DFT results

GFN1-xTB (tight binding) run on SbGa3P2As2 (P3m1), at 4 GPa finished: average volume per atom = 23.0 Å³/atom
optB88-vdW run on HfMoSn2S8 (C2/m), (010) in-plane biaxial strain of +0.75% finished: calculated Eg = 0.00 eV
BEEF-vdW run on Zr2MoAu (Fm-3m) finished: E_f = -0.23 eV atom⁻¹
TPSS run on 1T-PtTe2 finished: average DOS within approximately ±0.2 eV of the Fermi level = 0.421 states/eV per atom, mean Fermi velocity ⟨vF⟩ = 5.443 10⁵ m/s
PET-MAD-S 1.6 (machine-learned potential) run on Bi2PbSnO6 (R-3) finished: G_VRH = 34.22 GPa, E_VRH = 88.09 GPa, elastic modulus C11 = 130.8 GPa, elastic modulus C12 = 72.53 GPa, elastic modulus C13 = 27.70 GPa, elastic modulus C33 = 114.9 GPa
hybrid DFT (HSE06) run on ScZrTaO6 (P4_2nm) finished: calculated minimum direct band gap = 5.077 eV
MACE-MPA-0 (machine-learned potential) run on Cd6S3Se2Te (P3m1) finished: wavenumber of the lowest-lying optical phonon at the Brillouin zone centre (negative if imaginary) = 21.26 cm^-1
DFT-LDA run on Ba2SrSeO6 (Fm-3m) finished: average volume per atom = 14.1 Å³/atom
DFT (PBEsol) run on BaRhAl2 (R-3m) finished: wavenumber of the lowest-lying optical phonon at the Brillouin zone centre (negative if imaginary) = 70.07 cm^-1, basal-plane resistivity due to electron-phonon scattering at room temperature = 23.37 μΩ·cm, c-axis resistivity due to electron-phonon scattering at room temperature = 130.9 μΩ·cm, electron-phonon coupling constant λ = 0.726, mean free path of electrons at room temperature = 3.904 nm
hybrid DFT (HSE06) run on ZrTiNSe (R3m) (remark: doubtful: it includes the strain energy of another functional's geometry) finished: E_f = -1.48 eV atom⁻¹
AM05 run on Co2NiGe2 (R3m), uniaxially strained by +1.6% along [11-20] finished: average DOS within approximately ±0.2 eV of the Fermi level = 0.518 states/eV per atom
DFT (r2SCAN) run on Ca6SnSe2S6 (Fm-3m) finished: directionally averaged hole effective mass (harmonic mean) = 0.552 m_e
hybrid DFT (HSE06) run on Re3FeB4 (Pm) finished: E_f = -0.20 eV atom⁻¹
hybrid DFT (HSE06) run on Ba2Lu2O5 (Ima2) finished: average volume per atom = 17.9 Å³/atom
DFT (PBEsol) run on MgLaPd2Si (I-4m2) finished: average DOS within approximately ±0.2 eV of the Fermi level = 0.629 states/eV per atom, G_VRH = 10.52 GPa, E_VRH = 30.51 GPa, elastic modulus C11 = 124.6 GPa, elastic modulus C12 = 90.06 GPa, elastic modulus C13 = 92.00 GPa
r2SCAN+rVV10 run on HfSn3Se8 (P-3m1) (remark: doubtful: it includes the strain energy of another functional's geometry) finished: E_f = -0.67 eV atom⁻¹
r2SCANh run on CsKCd2SPo2 (Cm), (001) in-plane biaxial strain of +3.6% finished: average volume per atom = 38.8 Å³/atom
PBEsol+DMFT run on anti-rutile Ti2N finished: calculated Eg = 0.00 eV
DFT (r2SCAN) run on Cd3Sn3S4Se2 (P3m1) finished: E_f = -0.55 eV atom⁻¹
DFT (r2SCAN) run on BeCd3S2Te2 (Fmm2) finished: volumetric mass density = 5.200 g/cc, average distance from each atom to its closest neighbor = 2.397 angstrom, cell parameter a = 8.380 angstrom, unit-cell edge length b = 8.628 angstrom, length of lattice vector c = 11.76 angstrom, Be-site bond length averaged over the 4 nearest neighbours = 2.302 angstrom
DFT (PBEsol) run on InAl2P2Sb (Cm), uniaxially strained by +1.2% along [100] finished: average volume per atom = 24.8 Å³/atom
optB86b-vdW run on Rh4NiPtAl6 (I4/mmm) (remark: doubtful: it includes the strain energy of another functional's geometry) finished: E_f = -0.96 eV atom⁻¹
LMBJ run on K2MgZnAs2 (P-4m2) finished: electron effective mass m* = 0.25 m_e
DFT (PBEsol) run on AlZrZn2 (P4/mmm) finished: Debye temperature (elastic) = 331.8 K
DFT (PBEsol) run on CoPtSi4 (P4/mmm), at 3 GPa finished: average DOS within approximately ±0.2 eV of the Fermi level = 0.205 states/eV per atom, Drude plasma energy ħω_p averaged over directions = 5.073 eV, unscreened plasma energy in the basal plane = 5.289 eV, c-axis unscreened plasma energy = 4.611 eV, (ρλ)_avg over directions = 16.28 10⁻¹⁶ Ω m², ρλ perpendicular to the c-axis = 15.38 10⁻¹⁶ Ω m²
DFT (r2SCAN) run on BiSO3F (P2_1/m) finished: calculated minimum direct band gap = 3.837 eV
HSEsol run on Ru4As6BiP (Cm) finished: calculated Eg = 0.72 eV
r2SCAN+D4 run on KAlSiO4 (I-4), (110) in-plane biaxial strain of +3.6% finished: low-frequency dielectric constant = 6.0
MACE-MPA-0 (machine-learned potential) run on Y4O (Pm-3m) finished: longitudinal sound velocity vl (polycrystalline) = 4.870 km/s, S-wave velocity of the polycrystalline material = 2.886 km/s, Debye temperature (elastic) = 326.2 K
PET-OMat-S (machine-learned potential) run on KNaZnTe2 (I-4m2) finished: E_f = -0.73 eV atom⁻¹
WC run on MgY2Zn (Fm-3m) finished: wavenumber of the lowest-lying optical phonon at the Brillouin zone centre (negative if imaginary) = 95.83 cm^-1
GFN1-xTB (tight binding) run on AlAs, (111) in-plane biaxial strain of -2% finished: average volume per atom = 21.1 Å³/atom [experimental value: unstrained AlAs (F-43m): volume 22.67 Å³/atom (diffraction)]